Computed values

Q: What does PBEsol give for Li substituting for Mg in Mg3Ni3As4 (space group R3m) (1 in 9)?
A: The density of states within about 0.4 eV of the Fermi energy is 0.420 states/eV per atom.

Task: estimate the HSE06 result for the (11-20) surface of rhombohedral Al4C3 (space group R-3m) (8.3 Å film).
Answer: computed smallest direct gap 1.916 eV

Q: What does PBE+D3(BJ) give for a 2D form of 4H-PbI₂ (1-layer)?
A: The conduction band minimum below the vacuum level is 3.74 eV.

Task: estimate the AM05 result for Ga substituting for Si (site 3 of 5) in Sn2Si5Ge7 (space group Cm) (1 in 15) (remark: doubtful: it includes the strain energy of another functional's geometry).
Answer: substitutional energy -0.34 eV

Task: estimate the PBEsol result for AuInS₃ (space group Cc).
Answer: formation energy -0.27 eV per atom

Q: What does PBEsol give for D019 AlTi₃?
A: The volume per atom is 16.1 Å³ per atom.
Experiment gives it a volume of 16.72 Å³/atom (300 K, diffraction).

Task: estimate the PBEsol result for Cr incorporated on the Co sublattice in stannite SnCoCu₂S₄ (1 out of 4) (remark: doubtful: the moment doesn't fit the electron count, so bands are partly filled on this k-mesh).
Answer: net spin magnetisation per cell 0.738 μ_B and largest on-site spin moment 2.682 μ_B

Q: What does revPBE give for GaIn₂P₂As (space group Cm)?
A: The formation energy is -0.29 eV per atom.

Q: What does LDA give for Al₂AsSb(112̄0) surface (space group R3m) (10.4 Å thick layer)?
A: The valence band maximum below the vacuum level is 5.18 eV.

Task: estimate the PBEsol result for AlAgCo₄Ti₂(1 0 0) surface (space group Cmmm) (12.1 Å thick layer).
Answer: avg. NN distance rNN 2.446 Å, film thickness measured between the outermost atomic centers 11.34 Å and shortest interatomic distance d_min 2.354 Å

Q: What does r2SCAN+rVV10 give for In₅PAs₄(1 0 0) surface (space group I4̄) (19.1 Å thick layer) (remark: doubtful: it includes the strain energy of another functional's geometry)?
A: The surface formation energy is 1.02 J/m2.

Task: estimate the r2SCAN result for a neutral Mg vacancy defect (site 3 of 3) in Zn₅Mg₃O₈ (space group P3m1) (48-atom supercell) (remark: doubtful: the moment doesn't fit the electron count, so bands are partly filled on this k-mesh).
Answer: computed largest energy gap near the Fermi level 1.905 eV and computed energy separation between the highest filled and lowest empty states 0.000 eV

Q: What does HSE06@PBE give for ZnCdTe₂(112̄0) surface (space group P3m1) (9.0 Å thick layer)?
A: The computed smallest direct gap is 2.407 eV.

Q: What does HSE06@PBE give for AlGaSb₂ (space group R3m)?
A: The computed smallest direct gap is 0.929 eV.

Q: What does SCAN give for the (001) surface of rock-salt TiN (space group Fm-3m) (10.6 Å film)?
A: The workfunction is 2.83 eV.
Experiment gives TiN (Fm-3m) a work function of 3.74 eV.

Task: estimate the HSE06 result for Pb substituting for Ga (site 3 of 3) in Ga3Al4P7 (space group R3m) (1 in 9).
Answer: computed largest energy gap near the Fermi level 1.135 eV, computed energy separation between the highest filled and lowest empty states 0.109 eV and largest on-site spin moment 0.106 μ_B

Q: What does PBEsol give for Au₂Ag(0 1 0) surface (space group Immm) (6.1 Å thick layer)?
A: The workfunction is 4.99 eV.

Task: estimate the PBE result for Bi₂Na₂SO₃ (space group Imm2) (remark: doubtful: the cell and its end members may not have kept one structure).
Answer: mixing energy relative to NaBiS₂ and NaBiO₂ in the I41/amd structure 65.95 meV per atom

Task: estimate the LDA result for SnSi₃ (space group P2₁/m).
Answer: density of states within about 0.4 eV of the Fermi energy 0.154 states/eV per atom

Task: estimate the PBE result for Al₂InYO₆ (space group Imm2).
Answer: volume per atom 10.4 Å³ per atom

Task: estimate the PBE result for bcc Fe(0 0 1) surface (space group Im3̄m) (18.4 Å thick layer).
Answer: avg. NN distance rNN 2.448 Å, film thickness measured between the outermost atomic centers 17.04 Å and shortest interatomic distance d_min 2.439 Å

Q: What does PBEsol give for a neutral interstitial C atom in NiCoSi₄ (space group P4/mmm) (24-atom supercell)?
A: The density of states within about 0.4 eV of the Fermi energy is 0.232 states/eV per atom.

Q: What does LDA give for VBiSe₄ (space group P2/m) (remark: doubtful: the cell's symmetry or starting geometry may have kept it from a lower structure)?
A: The density of states within about 0.2 eV of the Fermi energy is 0.491 states/eV per atom, the largest on-site spin moment is 0.001 μ_B and the degree of spin polarisation around EF is 29.28 %.

Task: estimate the SevenNet-l3i5 (machine-learned potential) result for AlGa₂In₃P₆ (space group C2).
Answer: formation energy -0.36 eV per atom

Q: What does PET-MAD-S 1.6 (machine-learned potential) give for a neutral Mg vacancy in B2 MgLu (space group Pm-3m) (32-atom cell, Mg-rich)?
A: The energy of formation is 1.61 eV.

Q: What does PBE give for fcc Cu(1 1 0) surface (5.0 Å thick layer)?
A: The density of states within about 0.2 eV of the Fermi energy is 0.346 states/eV per atom.

Q: What does PBE+D3(BJ) give for MgGeBr₆ (space group R3)?
A: The CBM effective mass is 0.59 m_0.

Q: What does WC give for Li₂LuMg (space group Fm3̄m)?
A: The density of states within about 0.2 eV of the Fermi energy is 1.138 states/eV per atom and the average vF is 3.081 10⁵ m/s.

Q: What does PBEsol give for Al₂GaInN₄ (space group Pm)?
A: The computed largest energy gap near the Fermi level is 1.633 eV and the computed energy separation between the highest filled and lowest empty states is 1.633 eV.

Q: What does r2SCAN give for Zn₄S₃Se (space group Pmm2)?
A: The formation energy is -0.94 eV per atom.

Task: estimate the r2SCAN result for B1 SrO(1 1 0) surface (3.6 Å thick layer).
Answer: conduction band minimum below the vacuum level 0.99 eV
As measured, SrO (Fm-3m) has an electron affinity of 1 eV.

Task: estimate the r2SCAN result for Ga₃Al₃As₄Sb₂(0 1 0) surface (space group Cm) (18.8 Å thick layer).
Answer: valence band maximum below the vacuum level 4.91 eV